First-principles data

DFT-PBE predicts that Pb2 Pd1 in I4/mcm has a volume of 24 Å³ per atom. Experimentally, it has a volume of 22.95 Å³/atom (diffraction).